AuCuSn2 in C2/m, no. 12 by PBE → volume 21.6 Å³/atom
SnO2 in P3221 by PBEsol → volume 16.3 Å³/atom; vs measured: SnO2 (P42/mnm): volume 11.92 Å³/atom (diffraction)
LaNdH6 in R-3m, -0.75% biaxial strain in the (0001) plane by LDA → lattice constant a 3.761 Å, lattice constant c 18.62 Å, density 6.316 g/cm³, mean distance to the nearest neighbour 2.278 Å, shortest distance from La to its first shell of neighbours 2.327 Å, longest distance from La to its first shell of neighbours 2.361 Å
TiSiC2 in Cm, no. 8, at 6 GPa by HSE06+D3(BJ) → calculated band gap 1.67 eV
Sr2TiMoS6 in I4/m by MACE-MPA-0 (machine-learned potential) → volume 21.6 Å³/atom
Cu3In5 in Pm by PET-OMat-S (machine-learned potential) → lowest optical phonon at the zone centre (negative if imaginary) 31.53 cm⁻¹
anatase HfO2 by SevenNet-0+D3(BJ) (machine-learned potential) → volume 14.0 Å³/atom; vs measured: HfO2 (P21/c): volume 11.53 Å³/atom (diffraction)
Sb4S3SeTe2, sheet, -1.2% uniaxial strain in its plane, at right angles to a shortest lattice vector by PBEsol → energy relative to the unstrained cell 0.794 meV/atom, uniaxial stress, positive in tension -0.745 N/m